Calculated properties

HSEsol+SOC predicts that Ba<sub>2</sub>AsTaO<sub>6</sub> [Fm-3m] has a computed E<sub>g</sub> of 3.2 eV.
MS-B86bl gives NaScSe2 [I-42d] a computed smallest direct gap of 3.127 eV.
M06-SX gives β-TeO<sub>3</sub> (+3% uniaxial strain along [0001], other dimensions held) a computed E<sub>g</sub> of 3.0 eV. As measured, unstrained TeO3 (VF3-type rhombohedral (phase I, beta-TeO3), R-3c) has a band gap of 3.25 eV (powder).
DFT-r2SCAN gives SrCaSc<sub>2</sub>As<sub>2</sub>O<sub>2</sub> [Pm] an atomic volume of 22 Å3/atom.
DFT-HSE06 gives MnAlSn [Pnma] (+1.6% biaxial strain in the (001) plane, other dimensions held) (remark: without LO-TO splitting) an ω<sub>max</sub>(Γ) of 382 1/cm.
DFT-PBEsol predicts that CaAl2Si2-type BaCd<sub>2</sub>As<sub>2</sub> has an atomic volume of 27 Å3/atom.
PET-OMat-S (machine-learned potential) gives Mg<sub>3</sub>CdO<sub>4</sub> [Pmm2] a B<sub>0</sub> of 116 GPa.
DFT-PBEsol gives BaSr<sub>2</sub>MgAg<sub>2</sub> [I4mm] an atomic volume of 32 Å3/atom.
DFT-HSE06 gives ScY<sub>4</sub>N<sub>5</sub> [I4/m] (remark: doubtful: two programs disagree under PBEsol) a lowest Γ-point phonon frequency excluding acoustic modes (imaginary reported as negative) of -87.85 1/cm.
vdW-DF-C09 gives greenockite (CdS) (+1% uniaxial strain along [11-20]) an atomic volume of 25 Å3/atom. In the lab, unstrained CdS (P63mc) shows a volume of 25.12 Å³/atom (diffraction).
DFT-PBEsol predicts that Ta2TiMoP4 [P3m1] has a density of states within about 0.2 eV of the Fermi energy of 0.340 states/eV per atom, a Voigt–Reuss–Hill shear modulus of 124.4 GPa, a Young's modulus (Voigt–Reuss–Hill average) of 308.8 GPa, a second-order elastic constant C<sub>11</sub> of 290.7 GPa, a second-order elastic constant C<sub>12</sub> of 108.2 GPa and a second-order elastic constant C<sub>13</sub> of 157.7 GPa.
PET-OMat-S (machine-learned potential) gives In<sub>4</sub>AlPSb<sub>4</sub> [R3m] a lowest Γ-point phonon frequency excluding acoustic modes (imaginary reported as negative) of 25.32 1/cm.
DFT-PBEsol gives NaAgF<sub>4</sub> [I4/mcm] an atomic volume of 13 Å3/atom. When NaAgF4 (I4/mcm) is measured, the volume is 13.50 Å³/atom (diffraction).
PET-OMat-S (machine-learned potential) predicts that Ga<sub>2</sub>AlPSb<sub>2</sub> [P3m1] (+1.5% uniaxial strain along [1-100], other dimensions held) has a strain energy E<sub>s</sub> of 1.814 meV atom⁻¹ and a tension-positive uniaxial stress of 1.398 GPa.
DFT-r2SCAN gives Ba3Sc2O7 [I4/mmm] a ΔH<sub>f</sub> of -3.0 eV atom⁻¹.
EAM (force field) predicts that Mg<sub>4</sub>Al [Immm] has an atomic volume of 22 Å3/atom.
DFT-r2SCAN gives MgZnO<sub>2</sub> [R-3m] (+5.4% shear strain between [0001] and [11-20]) a strain energy E<sub>s</sub> of 6.588 meV atom⁻¹ and a τ<sub>shear</sub> of 4.130 GPa.
HSEsol gives TiOsCoGa [F-43m] an atomic volume of 13 Å3/atom.
PET-OMat-S (machine-learned potential) gives Sr<sub>2</sub>GaAuN [P4/mmm] an atomic volume of 23 Å3/atom.
rVV10+SOC gives NbPtS3Se [P3m1] a density of states within about 0.2 eV of the Fermi energy of 0.741 states/eV per atom.
DFT-HSE06 gives SnGeSi<sub>2</sub>O<sub>8</sub> [Immm] a computed E<sub>g</sub> of 4.6 eV.
DFT-PBEsol predicts that Ba4N2FCl [R-3m] (remark: without LO-TO splitting) has an ω<sub>max</sub>(Γ) of 420 1/cm.
TM predicts that Pt<sub>2</sub>CuAl<sub>3</sub> [P4/mmm] has an atomic volume of 14 Å3/atom.
DFT-r2SCAN gives SrS<sub>3</sub> [Pc] an atomic volume of 25 Å3/atom.